Simulation summary

Q: What does HSE06+D3(BJ) give for ordered In0.8Ga0.2As in Cm?
A: The calculated largest gap near E_F is 0.217 eV and the calculated energy separation between the highest filled and lowest empty states is 0.217 eV.
Measurements on In0.8Ga0.2As (alloy, F-43m) find a band gap of 0.51 eV (film, 300 K, direct; epitaxial single crystal on (100) GaAs, n = 1e17-1e18 cm-3, electroreflectance).

Q: What does DFT (LDA) give for F substituting for O (4-fold site) in NaCu7O4 in C2/m (1 in 8)?
A: The calculated largest gap near E_F is 0.660 eV and the calculated energy separation between the highest filled and lowest empty states is 0.000 eV.

Q: What does DFT-PBEsol give for a neutral O vacancy (next to 2 Mg and 2 Zn) in MgZnO2 in C2 (36-atom cell)?
A: The calculated largest gap near E_F is 1.645 eV and the calculated energy separation between the highest filled and lowest empty states is 1.645 eV.
Measurements on MgZnO2 (alloy, P63mc) find a band gap of 4.5 eV (film).

Task: estimate the DFT-PBEsol result for neutral Cu in an interstitial position (Cu(i)) in Ga2InN3 in I-4m2 (30-atom supercell, +2% in-plane biaxial strain, (001)-oriented in the ordered crystal's frame).
Answer: calculated largest gap near E_F 0.304 eV and calculated energy separation between the highest filled and lowest empty states 0.000 eV

Q: What does DFT-HSE06 give for ZnCdMgO3 in P3m1?
A: The calculated largest gap near E_F is 1.950 eV and the calculated energy separation between the highest filled and lowest empty states is 1.950 eV.

Q: What does HSE06@PBE give for a sheet of HfS2?
A: The calculated largest gap near E_F is 2.230 eV and the calculated energy separation between the highest filled and lowest empty states is 2.230 eV.

Task: estimate the DFT-PBE result for GeSi5 in P-3m1.
Answer: calculated largest gap near E_F 0.560 eV and calculated energy separation between the highest filled and lowest empty states 0.560 eV

Task: estimate the r2SCAN+D4 result for As substituting for S in rock-salt MgS in Fm-3m (6.25% As).
Answer: calculated largest gap near E_F 2.812 eV and calculated energy separation between the highest filled and lowest empty states 0.000 eV

Q: What does PBE0 give for Mg2GeO4 in P-3m1?
A: The calculated largest gap near E_F is 5.896 eV and the calculated energy separation between the highest filled and lowest empty states is 5.896 eV.
In experiments on Mg2GeO4 (spinel, Fd-3m), the optical gap is 5.1 eV (film, spectroscopic ellipsometry).

Task: estimate the WC result for N on the O site (NO) in rock-salt SrO (1 of 16 replaced).
Answer: calculated largest gap near E_F 2.267 eV and calculated energy separation between the highest filled and lowest empty states 0.000 eV
In the lab, undoped SrO (Fm-3m) shows a band gap of 5.8 eV.

Task: estimate the DFT-PBE result for a neutral N interstitial in Ga5ScN6 in R3 (24-atom cell) (remark: doubtful).
Answer: calculated largest gap near E_F 0.692 eV

Q: What does HSE06@PBE give for ordered AlP0.5As0.25Sb0.25 in R3m?
A: The calculated largest gap near E_F is 0.867 eV and the calculated energy separation between the highest filled and lowest empty states is 0.867 eV.

Q: What does GFN1-xTB (tight binding) give for Al on the B site (AlB) (site 4 of 6) in B3N2P in Cm (1 of 18 replaced)?
A: The calculated largest gap near E_F is 1.464 eV and the calculated energy separation between the highest filled and lowest empty states is 1.464 eV.

Q: What does DFT (LDA) give for Sn on the As site (SnAs) in ordered Al0.75In0.25As in P-43m (1 of 16 replaced)?
A: The calculated largest gap near E_F is 0.907 eV and the calculated energy separation between the highest filled and lowest empty states is 0.000 eV.

Task: estimate the r2SCAN+rVV10 result for a neutral S vacancy (site 2 of 2) in SnSSe in P3m1 (24-atom cell).
Answer: calculated largest gap near E_F 0.672 eV and calculated energy separation between the highest filled and lowest empty states 0.672 eV
Measurements on SnSSe (alloy, P-3m1) find a band gap of 1.59 eV (nanostructure, diffuse reflectance).

Task: estimate the PW91 result for 6H-SiC in P63mc.
Answer: calculated largest gap near E_F 2.054 eV and calculated energy separation between the highest filled and lowest empty states 2.054 eV
Measurements on it find a band gap of 2.86 eV (α (mainly 6H), 298 K).

Q: What does DFT-PBEsol give for Tl on the Cd site (TlCd) (next to 4 Se) in ordered Cd0.5Zn0.5S0.5Se0.5 in Cm (doped with 25% thallium, biaxially strained by +1.5% in the ordered crystal's own (11-20) plane)?
A: The calculated largest gap near E_F is 0.481 eV and the calculated energy separation between the highest filled and lowest empty states is 0.000 eV.
Experiment gives Cd0.5Zn0.5S0.5Se0.5 (wurtzite, P63mc) a band gap of 2.45 eV (film, 300 K, optical transmission).

Q: What does HSE06@PBE give for M'-YTaO4 in P2/c?
A: The calculated largest gap near E_F is 5.960 eV and the calculated energy separation between the highest filled and lowest empty states is 5.960 eV.
In experiments on it, the band gap is 5.1 eV (powder, absorption edge and luminescence excitation).

Q: What does DFT-PBE give for neutral Cd on the Te site (CdTe) in zinc-blende CdTe (32-atom simulation cell) (remark: doubtful: the moment doesn't fit the electron count, so bands are partly filled on this k-mesh)?
A: The calculated largest gap near E_F is 1.017 eV and the calculated energy separation between the highest filled and lowest empty states is 0.000 eV.
Experimentally, undoped CdTe (F-43m) has a band gap of 1.49 eV (300 K).

Task: estimate the DFT-HSE06 result for Al2Mg3N4 in C2/c.
Answer: calculated largest gap near E_F 3.909 eV and calculated energy separation between the highest filled and lowest empty states 3.909 eV

Task: estimate the HSE06@PBE result for a neutral native Se interstitial (Se(i)) in ordered InSe0.5S0.5 in P-6m2 (32-atom supercell at +0.8% (0001) epitaxial strain).
Answer: calculated largest gap near E_F 1.097 eV and calculated energy separation between the highest filled and lowest empty states 1.097 eV

Task: estimate the vdW-DF2 result for Cd on the Al site (CdAl) in AlBN2 in Cm (12.5% Cd substitution) (remark: doubtful: a missing or small moment may come from starting with too little spin, or none).
Answer: calculated largest gap near E_F 3.032 eV and calculated energy separation between the highest filled and lowest empty states 0.000 eV

Task: estimate the DFT-PBE result for Ge on the Al site (GeAl) (site 2 of 4) in Al2GaP3 in P1 (1 of 8 replaced).
Answer: calculated largest gap near E_F 0.884 eV and calculated energy separation between the highest filled and lowest empty states 0.000 eV

Q: What does DFT-PBEsol give for α-Pb3V2O8 in C2?
A: The calculated largest gap near E_F is 2.710 eV and the calculated energy separation between the highest filled and lowest empty states is 2.710 eV.

Task: estimate the DFT (LDA) result for ordered W0.25Mo0.75S0.25Se1.75 in P3m1.
Answer: calculated largest gap near E_F 0.677 eV and calculated energy separation between the highest filled and lowest empty states 0.677 eV

Task: estimate the DFT-r2SCAN result for chalcopyrite MgSiP2.
Answer: calculated largest gap near E_F 1.651 eV and calculated energy separation between the highest filled and lowest empty states 1.651 eV
As measured, it has a band gap of 2.34 eV (chalcopyrite, UV-vis-NIR transmittance).

Q: What does PBE+D3(BJ) give for As on the Te site (AsTe) in BiSbSe2Te in R3m (14.3% As substitution)?
A: The calculated largest gap near E_F is 0.332 eV and the calculated energy separation between the highest filled and lowest empty states is 0.000 eV.
In experiments on undoped BiSbSe2Te (alloy, R-3m), the band gap is 0.26 eV (5 K, onset of infrared transmittance).

Q: What does DFT (LDA) give for ordered Ga0.8Al0.2Sb in Cm?
A: The calculated largest gap near E_F is 0.265 eV and the calculated energy separation between the highest filled and lowest empty states is 0.265 eV.
When Ga0.8Al0.2Sb (alloy, F-43m) is measured, the band gap is 0.94 eV (300 K, cast ingot, p-type 8.6e17 to 2.8e18 cm-3, optical).

Q: What does DFT-HSE06 give for a neutral Cl vacancy defect (VCl) in Na3Cl2I in P-3m1 (24-atom simulation cell)?
A: The calculated largest gap near E_F is 2.241 eV, the calculated energy separation between the highest filled and lowest empty states is 0.422 eV, the net magnetic moment of the simulation cell (spin only) is 1 μ_B and the maximum spin magnetic moment on a single atom is 0.012 μ_B.

Q: What does DFT (LDA) give for Cd on the Ag site (CdAg) in SnAg2BaSe4 in I222 (25% Cd substitution)?
A: The calculated largest gap near E_F is 0.227 eV and the calculated energy separation between the highest filled and lowest empty states is 0.000 eV.
When undoped SnAg2BaSe4 (orthorhombic, I222) is measured, the band gap is 1.42 eV.

Task: estimate the optB88-vdW result for chalcopyrite AlAgTe2.
Answer: calculated largest gap near E_F 1.110 eV and calculated energy separation between the highest filled and lowest empty states 1.110 eV
In the lab, AlAgTe2 (I-42d) shows a band gap of 2.27 eV (300 K, room-temperature measurement quoted from Tell et al.).

Q: What does DFT-PBEsol give for VTaO5 in Pnma?
A: The calculated largest gap near E_F is 2.099 eV and the calculated energy separation between the highest filled and lowest empty states is 2.099 eV.